Calculated properties

crystal & space group & case & method & result & experiment \\
\hline
InGa$_{3}$N$_{4}$ & P$\bar{4}$m2 & +1.2% biaxial strain in the (001) plane & DFT-PBEsol & cell parameter a 3.295 Å; unit cell dimension c 9.163 Å; density 6.345 g cm⁻³; average nearest-neighbor distance 1.986 Å; shortest N–neighbor distance in the first coordination shell 1.963 Å; maximum distance from N to its first-shell neighbors 2.135 Å & - \\
Zn$_{4}$ZrP$_{2}$As$_{2}$ & P4/mmm & - & DFT-PBEsol & cell parameter a 3.898 Å; unit cell dimension c 11.37 Å; density 5.425 g cm⁻³; average nearest-neighbor distance 2.455 Å; shortest Zn–neighbor distance in the first coordination shell 2.348 Å; maximum distance from Zn to its first-shell neighbors 2.756 Å & - \\
PtNi$_{5}$ & Pmmm & -3% uniaxial strain along [001] & DFT-PBE & cell parameter a 2.602 Å; unit-cell parameter b 3.604 Å; unit cell dimension c 7.471 Å; density 11.58 g cm⁻³; average nearest-neighbor distance 2.415 Å; shortest Pt–neighbor distance in the first coordination shell 2.550 Å & - \\
TaTiN$_{2}$ & P$\bar{6}$ & -1.5% biaxial strain in the (0001) plane & DFT-PBEsol & cell parameter a 5.035 Å; unit cell dimension c 5.711 Å; density 10.20 g cm⁻³; average nearest-neighbor distance 2.039 Å; shortest Ti–neighbor distance in the first coordination shell 2.088 Å; maximum distance from Ti to its first-shell neighbors 2.105 Å & - \\
W$_{2}$Mo$_{2}$S$_{5}$Se$_{3}$ & P3m1 & -3% biaxial strain in the (0001) plane & PBE+D3(BJ) & cell parameter a 3.102 Å; unit cell dimension c 24.95 Å; density 7.643 g cm⁻³; average nearest-neighbor distance 2.430 Å; shortest S–neighbor distance in the first coordination shell 2.389 Å; maximum distance from S to its first-shell neighbors 2.391 Å & - \\
α-TiNBr & Pmmn & +0.75% biaxial strain in the (001) plane & PBE+D3(BJ) & cell parameter a 3.372 Å; unit-cell parameter b 3.954 Å; unit cell dimension c 8.217 Å; density 4.297 g cm⁻³; average nearest-neighbor distance 2.207 Å; shortest Ti–neighbor distance in the first coordination shell 2.009 Å & TiNBr (Pmmn): a = 3.349, b = 3.927 Å (quoted experiment, on the paper's own axes) \\
ScCu$_{2}$GaO$_{4}$ & P$\bar{3}$m1 & - & DFT-PBEsol & cell parameter a 3.092 Å; unit cell dimension c 11.39 Å; density 5.383 g cm⁻³; average nearest-neighbor distance 1.884 Å; shortest Ga–neighbor distance in the first coordination shell 2.032 Å; maximum distance from Ga to its first-shell neighbors 2.032 Å & - \\
MoRuSe$_{2}$Te$_{2}$ & P2/m & - & DFT-PBE & cell parameter a 5.560 Å; unit-cell parameter b 3.656 Å; unit cell dimension c 6.480 Å; density 7.702 g cm⁻³; average nearest-neighbor distance 2.570 Å; angle between the a and c axes of the conventional cell 92.97 deg & - \\
Ti$_{2}$GaAl & Cmmm & - & DFT-PBEsol & cell parameter a 5.567 Å; unit-cell parameter b 7.955 Å; unit cell dimension c 2.799 Å; density 5.156 g cm⁻³; average nearest-neighbor distance 2.783 Å; shortest Ga–neighbor distance in the first coordination shell 2.783 Å & - \\
CdNi$_{2}$P$_{2}$O$_{8}$ & Fddd & - & PBE+U & cell parameter a 6.761 Å; unit-cell parameter b 12.05 Å; unit cell dimension c 15.48 Å & - \\
zinc-blende AlAs & F$\bar{4}$3m & at 3 GPa & DFT-PBEsol & cell parameter a 5.609 Å; density 3.835 g cm⁻³; average nearest-neighbor distance 2.429 Å; shortest As–neighbor distance in the first coordination shell 2.429 Å; maximum distance from As to its first-shell neighbors 2.429 Å; relative volume variation -3.746 % & AlAs (F-43m) at ambient pressure: a = 5.66 Å (298 K); AlAs (cubic, F-43m) at ambient pressure: density 3.76 g/cm³ (300 K) \\
Ge$_{5}$SiN$_{8}$ & R$\bar{3}$m & -3% biaxial strain in the (0001) plane & DFT-PBE & cell parameter a 5.642 Å; unit cell dimension c 14.36 Å; density 6.335 g cm⁻³; average nearest-neighbor distance 1.889 Å; shortest N–neighbor distance in the first coordination shell 1.867 Å; maximum distance from N to its first-shell neighbors 1.984 Å & - \\
K$_{2}$Na$_{2}$V$_{2}$O$_{7}$ & P6$_{3}$/mmc & - & PBE+U & cell parameter a 6.199 Å; unit cell dimension c 16.16 Å & - \\
PtAl$_{2}$ & I4/mmm & -1% biaxial strain in the (001) plane & DFT-PBE & cell parameter a 3.376 Å; unit cell dimension c 7.950 Å; density 9.127 g cm⁻³; average nearest-neighbor distance 2.611 Å; shortest Pt–neighbor distance in the first coordination shell 2.689 Å; maximum distance from Pt to its first-shell neighbors 2.712 Å & unstrained PtAl2 (Fm-3m): density 7.963 g/cm³ (X-ray) \\
MgZnSn$_{2}$O$_{6}$ & R3 & - & DFT (LDA) & cell parameter a 5.247 Å; unit cell dimension c 13.93 Å; density 6.348 g cm⁻³; average nearest-neighbor distance 2.020 Å & - \\
MgTi$_{4}$O$_{8}$ & R$\bar{3}$m & - & DFT-PBEsol & cell parameter a 5.955 Å; unit cell dimension c 14.08 Å; density 3.962 g cm⁻³; average nearest-neighbor distance 1.995 Å; shortest Mg–neighbor distance in the first coordination shell 2.137 Å; maximum distance from Mg to its first-shell neighbors 2.137 Å & - \\
CuGaO$_{2}$ & P3m1 & - & DFT-PBE & cell parameter a 3.245 Å; unit cell dimension c 5.507 Å; density 5.463 g cm⁻³; average nearest-neighbor distance 1.925 Å & CuGaO2 (R-3m): density 6.034 g/cm³ (X-ray) \\
Cs2KNiF5 & P4/mbm & - & PBE+U & cell parameter a 7.795 Å; unit cell dimension c 6.760 Å & - \\
CdSn$_{2}$O$_{3}$ & C2/m & -1.2% uniaxial strain along [010] & DFT-r2SCAN & cell parameter a 9.998 Å; unit-cell parameter b 5.422 Å; unit cell dimension c 8.542 Å; density 6.250 g cm⁻³; average nearest-neighbor distance 2.154 Å; shortest Sn–neighbor distance in the first coordination shell 2.121 Å & - \\
HfW2TiO8 & P2/m & +2.4% biaxial strain in the (001) plane & DFT-r2SCAN & cell parameter a 4.925 Å; unit-cell parameter b 3.026 Å; unit cell dimension c 9.315 Å; density 8.639 g cm⁻³; average nearest-neighbor distance 1.999 Å; shortest W–neighbor distance in the first coordination shell 1.922 Å & - \\
Hf$_{2}$TiN$_{3}$ & C2/m & - & DFT-PBE & cell parameter a 13.75 Å; unit-cell parameter b 3.163 Å; unit cell dimension c 6.292 Å; density 11.13 g cm⁻³; average nearest-neighbor distance 2.195 Å; angle between the a and c axes of the conventional cell 103.0 deg & - \\
TaMoSe$_{3}$Te & P3m1 & - & rev-vdW-DF2 & cell parameter a 3.431 Å; unit cell dimension c 13.23 Å; density 7.898 g cm⁻³; average nearest-neighbor distance 2.609 Å & - \\
InAl$_{2}$N$_{3}$ & P3m1 & -2% uniaxial strain along [1-100] & DFT-PBEsol & cell parameter a 3.201 Å; unit cell dimension c 15.95 Å; density 4.883 g cm⁻³; average nearest-neighbor distance 1.935 Å; shortest Al–neighbor distance in the first coordination shell 1.872 Å; maximum distance from Al to its first-shell neighbors 1.951 Å & - \\
LiMg$_{14}$BiO$_{16}$ & P4/mmm & -1% biaxial strain in the (001) plane & DFT-PBEsol & cell parameter a 8.497 Å; unit cell dimension c 4.345 Å; density 4.299 g cm⁻³; average nearest-neighbor distance 2.038 Å; shortest Li–neighbor distance in the first coordination shell 2.170 Å; maximum distance from Li to its first-shell neighbors 2.172 Å & - \\
YScAlN$_{3}$ & Imm2 & +1.2% uniaxial strain along [001] & DFT-PBEsol & cell parameter a 3.138 Å; unit-cell parameter b 4.611 Å; unit cell dimension c 9.555 Å; density 4.872 g cm⁻³; average nearest-neighbor distance 2.161 Å; shortest Y–neighbor distance in the first coordination shell 2.307 Å & - \\
Sc$_{4}$AlN$_{5}$ & Immm & - & DFT-PBEsol & cell parameter a 3.100 Å; unit-cell parameter b 4.432 Å; unit cell dimension c 15.48 Å; density 4.324 g cm⁻³; average nearest-neighbor distance 2.168 Å; shortest N–neighbor distance in the first coordination shell 2.113 Å & - \\
Si & Pm-3m & - & DFT-PBEsol & cell parameter a 2.512 Å; density 2.941 g cm⁻³; average nearest-neighbor distance 2.512 Å; minimum pair distance r$_{min}$ around Si sites 2.512 Å & Si (phase not stated): density 2.33 g/cm³ (77 K) \\
CrGeTe$_{2}$ & Pnnm & +0.8% biaxial strain in the (001) plane & DFT-PBE & cell parameter a 6.854 Å; unit-cell parameter b 7.372 Å; unit cell dimension c 4.067 Å; density 6.138 g cm⁻³; average nearest-neighbor distance 2.875 Å; shortest Ge–neighbor distance in the first coordination shell 2.943 Å & - \\
TlInNP & R3m & at 3 GPa & DFT-PBEsol & cell parameter a 3.793 Å; unit cell dimension c 19.41 Å; density 7.501 g cm⁻³; average nearest-neighbor distance 2.301 Å; shortest P–neighbor distance in the first coordination shell 2.487 Å; maximum distance from P to its first-shell neighbors 2.528 Å & - \\
Y2AlBN4 & P3m1 & at 8 GPa & DFT-PBEsol & cell parameter a 3.302 Å; unit cell dimension c 10.50 Å; density 4.550 g cm⁻³; average nearest-neighbor distance 1.831 Å; ⟨d$_{NN}$⟩ (Y site, 4-fold coordination) 2.140 Å & - \\
Mo$_{2}$S$_{3}$Se & P3m1 & +1% uniaxial strain along [11-20] & PBE+D3(BJ) & cell parameter a 3.182 Å; unit cell dimension c 12.21 Å; density 5.658 g cm⁻³; average nearest-neighbor distance 2.419 Å; shortest Mo–neighbor distance in the first coordination shell 2.394 Å; maximum distance from Mo to its first-shell neighbors 2.523 Å & - \\
Sr2IrO4 & I4/mmm & at 1.5 GPa & DFT-PBE & cell parameter a 3.942 Å; unit cell dimension c 12.70 Å; density 7.259 g cm⁻³; average nearest-neighbor distance 2.129 Å; shortest Ir–neighbor distance in the first coordination shell 1.971 Å; maximum distance from Ir to its first-shell neighbors 2.074 Å & Sr2IrO4 (K2MgF4 type, I4/mmm) at ambient pressure: a = 3.89, c = 12.92 Å \\